Computed values

* Si5C3Ge2 [Imm2], +2% biaxial strain in the (001) plane: DFT-PBEsol volume 14.1 Å³/atom
* MoReSe4, two-dimensional crystal, lattice fixed to that of MoReS4: DFT (LDA) density of states within about 0.2 eV of the Fermi level 0.374 states/eV per atom
* ordered WS0.25Se1.75 [P3m1, trigonal], +2.4% (0001) biaxial strain, out-of-plane dimension fixed: PBE+D3(BJ) electron effective mass 0.46 m_e
* Ta2O5 [Pmmn, orthorhombic], -1.5% [010] uniaxial strain: DFT-PBE electron effective mass 0.48 m_e
* Mg4ZnS5 [C2/m]: DFT (r2SCAN) electron effective mass 0.39 m_e
* InAgO [P4/mmm, tetragonal]: WC calculated band gap 0.00 eV
* TiSeTe, two-dimensional crystal, uniaxial strain of +2% parallel to the shortest primitive vector: rSCAN calculated band gap 0.00 eV
* trirutile ZnTa2O6: SevenNet-l3i5 (machine-learned potential) elastic constant C44 69.62 GPa, Poisson's ratio (Hill average) 0.318, longitudinal speed of sound in a polycrystal 5.921 km/s, transverse speed of sound in a polycrystal 3.062 km/s, elastic Debye temperature 447.3 K
* ScGa2AlO6 [R3, rhombohedral], (0001) in-plane biaxial strain of -2.25%: MS2 hole mass (harmonic mean over directions) 2.046 m_e
* InAlS3 [P63/mmc, hexagonal]: DFT-PBE calculated smallest direct gap 1.012 eV
* Ag3Pt [Pm-3m, cubic], (001) in-plane biaxial strain of +2.25%: EAM (force field) energy relative to the unstrained cell 5.244 meV/atom, mean in-plane stress, positive in tension 2.146 GPa
* Cd3ZnS4 [Pm]: DFT-PBE electron effective mass 0.14 m_e
* Sn2Ge2SSe3 [Pm, monoclinic], under 1 GPa pressure: rev-vdW-DF2 volume 24.1 Å³/atom
* Ga2NP [Amm2, orthorhombic]: rVV10 density of states within about 0.4 eV of the Fermi level 0.133 states/eV per atom
* Rb3Cl2Br [P-6m2], +2.4% uniaxial strain along [0001]: DFT-PBE volume 39.8 Å³/atom
* spinel MgAl2S4, (001) in-plane biaxial strain of -0.5%: MACE-MPA-0 (machine-learned potential) energy relative to the unstrained cell 0.276 meV/atom, mean in-plane stress, positive in tension -0.466 GPa
* Ba2Hf2O5S [Pmmm]: MACE-MPA-0 (machine-learned potential) volume 16.7 Å³/atom
* Sn4ZrSe9Te [P3m1, trigonal]: PBE+D3(BJ) density 6.039 g/cm³, mean distance to the nearest neighbour 2.733 Å, lattice constant a 3.827 Å, mean distance from the Sn site to its 6 nearest neighbours 2.749 Å
* LiNbS3 [R3c, rhombohedral], -4.5% (0001) biaxial strain, out-of-plane dimension fixed: PBE0@PBE calculated smallest direct gap 2.223 eV
* GeSi2O6 [C222, orthorhombic], +3% [001] uniaxial strain: DFT-PBEsol (remark: doubtful) hole mass (harmonic mean over directions) 2.463 m_e
* inverse perovskite Sc3AlN, lattice fixed to that of Sc3InN: DFT-PBE density of states within about 0.2 eV of the Fermi level 0.462 states/eV per atom
* In2Ga2As3Sb [P3m1]: rev-vdW-DF2 density 5.345 g/cm³, mean distance to the nearest neighbour 2.593 Å, lattice constant a 4.257 Å, lattice constant c 14.16 Å, mean distance from the As site to its 4 nearest neighbours 2.594 Å
* perovskite SrVO3: BLYP (remark: doubtful) magnetic moment 0.06 μB/atom
* Ru4Ir3 [R-3m, rhombohedral]: PET-OMat-S (machine-learned potential) shear modulus (Hill average) 203.1 GPa, Young's modulus (Hill average) 501.0 GPa, elastic constant C11 621.4 GPa, elastic constant C12 184.4 GPa, elastic constant C13 138.7 GPa, elastic constant C33 652.4 GPa
* PtPdSe2S2 [P21], +1.5% uniaxial strain along [100]: DFT (LDA) (remark: doubtful: it relaxed to a cell whose proportions differ from the given one's by over 8%) energy relative to the unstrained cell 1.301 meV/atom, uniaxial stress, positive in tension 1.468 GPa
* tetragonal scheelite NaO4I, (001) in-plane biaxial strain of -1.5%: HSE06@PBE calculated band gap 3.93 eV
* Pb3GeS4 [P4/mmm, tetragonal]: DFT (LDA) lowest optical phonon at the zone centre (negative if imaginary) -145.9 cm⁻¹
* BaHfGe2O7 [Imma, orthorhombic]: PBE0 calculated band gap 4.66 eV
* Ta2MoGa [Fm-3m], on the lattice of Ta2MoHg: DFT-PBEsol density of states at the Fermi level 1.530 states/eV per atom
* ordered Sn0.5Ge0.5S [Cm, monoclinic]: DFT-PBEsol calculated band gap 0.00 eV
* AgCrSe2 [R3m, rhombohedral], (11-20) in-plane biaxial strain of +3%: PBE+U largest spin moment on one atom 3.421 μB [experimental value: AgCrSe2 (R3m): ordered moment = 2.53 μB (for Cr, at 1.5 K, by neutron diffraction, on a powder)]
* MnNiP [P-62m, hexagonal], (11-20) in-plane biaxial strain of -0.8%: DFT-PBE magnetic moment 0.77 μB/atom